Simulation summary

ordered PbS0.8Se0.2 (I4/m); PET-MAD-S 1.6 (machine-learned potential); volume 27.3 Å3/atom
cubic strontium manganite; PET-OMat-S (machine-learned potential); volume 11.7 Å3/atom [experimental value: SrMnO3 (P63/mmc): volume = 11.64 Å³/atom (diffraction)]
CdHg2ZnS4 (P3m1); DFT-PBEsol; volume 23.6 Å3/atom
NiCu2Zn3 (P4/mmm); DFT-PBEsol; volume 12.1 Å3/atom
Zn2ZrF8 (C2/m); DFT-HSE06; volume 13.1 Å3/atom
La4PS3 (I4/mmm); vdW-DF3-opt1; volume 25.3 Å3/atom
Ti2GaGe3 (Amm2); DFT-PBEsol; volume 15.5 Å3/atom
CaLaY2In8 (R3m); DFT-PBEsol; volume 25.3 Å3/atom
RuNi2Cu2 (R-3m); DFT-PBEsol; volume 11.5 Å3/atom
Sc5SnSe4 (I4/m); DFT-PBEsol; volume 20.7 Å3/atom
HfZr2Fe4Co5 (P1); PET-OMat-S (machine-learned potential); volume 13.5 Å3/atom
HfSi6C7 (Imm2); PET-OMAD-S (machine-learned potential); volume 11.0 Å3/atom